Simulation summary

rhombohedral Cd<sub>2</sub>SeTe (R3m, #160)
functional: Stillinger-Weber (force field)
bulk modulus B<sub>0</sub>: 47 GPa

wurtzite AlN (P63mc), +1% uniaxial strain along [1-100]
functional: PBEsol
remark: without LO-TO splitting
highest-frequency Γ mode without LO–TO splitting: 712 cm-1
measured: AlN (F-43m): highest zone-centre phonon = 646 cm⁻¹ (film, infrared spectroscopic ellipsometry)

tetragonal PbMnTi<sub>2</sub>O<sub>6</sub> (P4/mmm, #123)
functional: PBE+U
electron band mass: 0.38 m₀

hexagonal InSn (P6<sub>3</sub>/mmc, #194), +1% biaxial strain in the (11-20) plane
functional: PBE+D3(BJ)
near-Fermi-level density of states (DOS, window half-width ≈ 0.2 eV): 0.556 states/eV per atom
ΔE vs. the undeformed cell: 0.646 meV/atom
mean biaxial stress (tension positive): 0.362 GPa

hexagonal InGaN<sub>2</sub> (P6<sub>3</sub>mc, #186), at 6 GPa
functional: PBEsol
atomic volume: 12.1 Å3/atom

monoclinic LiNbS<sub>3</sub> (Cc, #9), at 16 GPa
functional: PBEsol
atomic volume: 15.4 Å3/atom

ReMoS2Se2 (P-6m2)
functional: PBE+D3(BJ)
near-Fermi-level density of states (DOS, window half-width ≈ 0.2 eV): 0.453 states/eV per atom
spin polarization ratio near the Fermi energy: 13.56 %
highest spin moment of any atom: 0.408 Bohr magnetons

Ta2NbSe2Te4 (Cm), +0.75% uniaxial strain along [001]
functional: LDA
near-Fermi-level density of states (DOS, window half-width ≈ 0.2 eV): 0.346 states/eV per atom

rhombohedral K<sub>2</sub>TaNbO<sub>6</sub> (R3m, #160), -2.25% biaxial strain in the (0001) plane
functional: PBE
atomic volume: 12.8 Å3/atom

orthorhombic WMo<sub>2</sub> (Fmmm, #69)
functional: PET-MAD-S 1.6 (machine-learned potential)
bulk modulus B<sub>0</sub>: 193 GPa

tetragonal In<sub>2</sub>AgSn (P4/mmm, #123)
functional: PET-OMat-S (machine-learned potential)
Hill-averaged shear modulus G<sub>H</sub>: 8.18 GPa
polycrystalline Young's modulus (Hill): 23.17 GPa
elastic modulus C<sub>11</sub>: 68.46 GPa
elastic modulus C<sub>12</sub>: 32.56 GPa
elastic modulus C<sub>13</sub>: 34.15 GPa
elastic modulus C<sub>33</sub>: 72.94 GPa

tetragonal HfZr<sub>2</sub>TiO<sub>8</sub> (P-42m, #111), -1.5% biaxial strain in the (001) plane
functional: PBE
atomic volume: 10.8 Å3/atom